First-principles data

alumina (R-3, no. 148)
functional: MACE-MPA-0 (machine-learned potential)
energy relative to the Pna21 structure: 46.77 meV/atom

S3Se2Sn6Te (P2/m, no. 10)
functional: PET-OMat-S (machine-learned potential)
remark: without LO-TO splitting
highest zone-center phonon frequency: 183 cm-1

BN2Sb (Cmm2, no. 35)
functional: optB88-vdW
formation energy: 0.35 eV/atom

TiO2 (Fd-3m), +3% biaxial strain in the (001) plane
functional: DFT (PBEsol)
lowest optical phonon at the zone centre (negative if imaginary): 64.71 cm⁻¹
mean electronic relative permittivity: 3.234
long-wavelength refractive index (mean over directions): 1.798
birefringence (extraordinary less ordinary index): -0.073
measured: unstrained TiO2 (phase not stated): refractive index 2.586; unstrained TiO2 (rutile, P42/mnm): electronic permittivity 7.33 (low temperature), size of the birefringence 0.287 (mean value)

NaNbSSe (P-6m2, no. 187)
functional: MS2
theoretical smallest direct gap: 0.857 eV

gallium indium phosphide (Ga5InP6) (P3m1, no. 156)
functional: DFT (PBEsol)
density: 4.290 g/cm³
mean distance to the nearest neighbour: 2.364 Å
lattice constant a: 3.894 Å
lattice constant c: 19.14 Å
mean distance from the In site to its 4 nearest neighbours: 2.483 Å

strontium barium fluoride (SrBa2F6) (P-3m1, no. 164), sheared by +2.25% between the [0001] and [11-20] axes
functional: DFT (PBEsol)
energy relative to the unstrained cell: 0.813 meV/atom
shear stress: 0.646 GPa

BrILa (P-6m2, no. 187)
functional: vdW-DF-cx
remark: doubtful
density of states within about 0.4 eV of the Fermi level: 0.860 states/eV per atom

BaSnZr2O6 (Pmm2)
functional: DFT-LDA
remark: doubtful: it includes the strain energy of another functional's geometry
formation energy: -3.22 eV/atom

SSe2Sn2Te (P3m1, no. 156), P = 8 GPa
functional: DFT-LDA
density of states within about 0.2 eV of the Fermi level: 0.534 states/eV per atom

B3InN4 (Imm2, no. 44)
functional: r²SCAN+D3(BJ)
formation energy: -0.17 eV/atom

cadmium zinc telluride (CdZn3Te4) (Amm2, no. 38), uniaxial [001] strain of +0.8%
functional: PET-MAD-S 1.6 (machine-learned potential)
energy relative to the unstrained cell: 0.237 meV/atom
uniaxial stress, positive in tension: 0.301 GPa

CoZn2Sb2O8 (C2/c)
functional: PBE+U
lattice constant a: 19.13 Å
lattice constant b: 5.935 Å
lattice constant c: 5.360 Å
β of the conventional cell: 90.00 °

GaIn2 intermetallic (I4/mmm, no. 139)
functional: DFT (PBEsol)
density: 7.283 g/cm³
mean distance to the nearest neighbour: 3.075 Å
lattice constant a: 3.241 Å
lattice constant c: 12.99 Å
mean distance from the In site to its 12 nearest neighbours: 3.211 Å

lead lanthanum niobium oxide (Pb2LaNbO6) (P4/mmm, no. 123)
functional: WC
formation energy: -2.05 eV/atom

AlBP2 (R3m)
functional: PET-MAD-S 1.6 (machine-learned potential)
formation energy: -0.34 eV/atom

titanium aluminum nitride (Ti2AlN3) (P-3m1, no. 164), P = 8 GPa
functional: DFT-LDA
theoretical band gap: 0.00 eV

silicon carbide (R-3m, no. 166), uniaxial [11-20] strain of -1.6%
functional: SevenNet-l3i5 (machine-learned potential)
energy relative to the unstrained cell: 2.529 meV/atom
uniaxial stress, positive in tension: -4.413 GPa

CuPt-ordered InGaAs2 (R3m), +0.8% biaxial strain in the (0001) plane
functional: DFT (PBE)
energy relative to the unstrained cell: 1.127 meV/atom
mean in-plane stress, positive in tension: 0.898 GPa

rocksalt strontium telluride, +3% isotropic strain within the (001) plane
functional: HSE06@PBE
theoretical band gap: 2.51 eV
measured: unstrained SrTe (Fm-3m): smallest direct gap 3.6 eV (optical spectroscopy)

HLiNb2O6 (R3, no. 146)
functional: HSE03
theoretical band gap: 4.23 eV

scandium indium aluminum oxide (ScInAl2O6) (R3, no. 146)
functional: TPSS
theoretical band gap: 3.62 eV

In4AlP2Sb3 (Imm2)
functional: PBE0
theoretical smallest direct gap: 1.194 eV

tungsten molybdenum nitride (WMo2N3) (Cmc2_1, no. 36), -0.75% isotropic strain within the (001) plane
functional: r2SCAN meta-GGA
density of states within about 0.4 eV of the Fermi level: 0.446 states/eV per atom
energy relative to the unstrained cell: 2.725 meV/atom
mean in-plane stress, positive in tension: -5.398 GPa

tin silicide (Sn5Si9) (R3m, no. 160)
functional: DFT (PBE)
volume: 25.9 Å³/atom

GST124 (R-3m, no. 166), uniaxial [1-100] strain of -1%
functional: r²SCAN+rVV10
remark: doubtful
density of states within about 0.2 eV of the Fermi level: 0.307 states/eV per atom

As3GaIn3Sb (Amm2, no. 38)
functional: PW91
volume: 29.6 Å³/atom

hafnium monosilicide (Pm-3m, no. 221)
functional: optB88-vdW
remark: doubtful: it includes the strain energy of another functional's geometry
formation energy: -0.18 eV/atom
measured: HfSi (Pnma): formation enthalpy -142 kJ/mol (298 K)

barium orthotitanate (I4/mmm, no. 139), constrained to the Sr2TiO4 lattice
functional: DFT (PBEsol)
theoretical smallest direct gap: 1.976 eV

SrInSn (P63/mmc)
functional: PBEsol+D3(BJ)
remark: doubtful: it includes the strain energy of another functional's geometry
formation energy: -0.57 eV/atom

HfS2Se2Ti, freestanding sheet, under an in-plane biaxial strain of -1.6%
functional: r2SCAN meta-GGA
electron affinity: 5.51 eV

AlAsGaP (R3m, no. 160)
functional: DFT (PBEsol)
volume: 21.5 Å³/atom